Simulation summary

KCuCl2 [I-42d] | PBE | computed bandgap energy: 1.3 eV
BeCO3 (beryllium carbonate) [#9] | PBE0 | computed bandgap energy: 8.5 eV
AsF5 [I4] | HSE06 | computed bandgap energy: 6.9 eV
NaZnP [P63/mmc] | HSEsol | computed bandgap energy: 1.9 eV
AlIn2HTe4 [#8] | HSE06 | computed bandgap energy: 1.6 eV
B2 AlPt | r2SCAN | computed bandgap energy: 0.0 eV; vs expt.: AlPt (cubic chiral B20 (FeSi type), P213): band gap 0 eV (metallic, no gap)
SrTlO2Cl [#12] | HSE06 | computed bandgap energy: 2.9 eV
K2HfS3 [Cmc21] | HSE06 | computed bandgap energy: 2.9 eV
LuPb2SbO6 [#148] | HSE06 | computed bandgap energy: 4.0 eV
Au3BiI6 [#148] | HSE06 | computed bandgap energy: 2.8 eV
ordered RhIn0.5Al0.5 [#225] | r2SCAN | computed bandgap energy: 0.0 eV
RbGeCl3 (rubidium germanium chloride) [#160] | HSE06 | computed bandgap energy: 2.0 eV; vs expt.: RbGeCl3 (P21/m): optical gap 3.9 eV (powder, UV-visible absorption edge)
Mg4Sb2O9 [#165] | DD-r2SCANH with spin-orbit coupling | computed bandgap energy: 6.5 eV
rhombohedral iron(III) fluoride | r2SCAN+U+rVV10 | computed bandgap energy: 4.1 eV
TlTe (thallium monotelluride) [#140] | PBE | computed bandgap energy: 0.0 eV
SnTlF7 [#146] | HSE06 | computed bandgap energy: 3.6 eV